First-principles data

GaN (space group R3m, no. 160), under 5 GPa pressure
functional: MACE-MPA-0 (machine-learned potential)
average volume per atom: 11.3 Å³/atom
measured: GaN (P63mc) at ambient pressure: volume = 11.52 Å³/atom (diffraction)

ZrGe (space group P63/mmc, no. 194)
functional: rSCAN
average volume per atom: 20.2 Å³/atom

Sr2YAgSe4 (space group P2/m, no. 10)
functional: HSE06
average volume per atom: 27.3 Å³/atom

ZnPbF6 (space group R-3, no. 148), +3% [1-100] uniaxial strain
functional: GGA-PBEsol
average volume per atom: 14.7 Å³/atom
measured: unstrained ZnPbF6 (R-3): volume = 13.86 Å³/atom (diffraction)

HfSbBi (space group P4/nmm, no. 129)
functional: HSE06
average volume per atom: 25.7 Å³/atom

ZrNi5 (space group Cmmm, no. 65), +0.8% [010] uniaxial strain
functional: HISS
average volume per atom: 11.9 Å³/atom

LaAu2AgGa2 (space group P-3m1, no. 164)
functional: AM05
average volume per atom: 19.9 Å³/atom

BiSbS2F2 (space group Pmn21, no. 31)
functional: r2SCAN+D3(BJ)-ATM+SOC
average volume per atom: 18.9 Å³/atom

Mg4SnS4Te (space group R3m, no. 160)
functional: GGA-PBEsol
average volume per atom: 20.2 Å³/atom

In3Ga2P2Sb3 (space group R3m, no. 160), +0.5% [0001] uniaxial strain
functional: GGA-PBEsol
average volume per atom: 28.6 Å³/atom

InAl3P4 (space group P-4m2, no. 115), under 0.5 GPa pressure
functional: GFN1-xTB (tight binding)
average volume per atom: 22.6 Å³/atom

WO3 (space group P-421m, no. 113), (001) biaxial strain, ε = -1.5%
functional: SCAN+rVV10
average volume per atom: 13.7 Å³/atom
measured: unstrained WO3 (P21/c): volume = 13.24 Å³/atom (diffraction)

orthorhombic BeSiN2, (001) biaxial strain, ε = +1.6%
functional: r²SCAN
average volume per atom: 8.6 Å³/atom
measured: unstrained BeSiN2 (Pna21): volume = 8.36 Å³/atom (diffraction)

TiNbNi2Zn2 (space group P-3m1, no. 164), under 10 GPa pressure
functional: LDA
average volume per atom: 12.1 Å³/atom

Y2Sc2Se3S (space group Pm), -2% biaxial strain in the (001) plane
functional: HISS
average volume per atom: 20.8 Å³/atom

Ti2HfCN2 (space group Imm2)
functional: HSE03
average volume per atom: 10.4 Å³/atom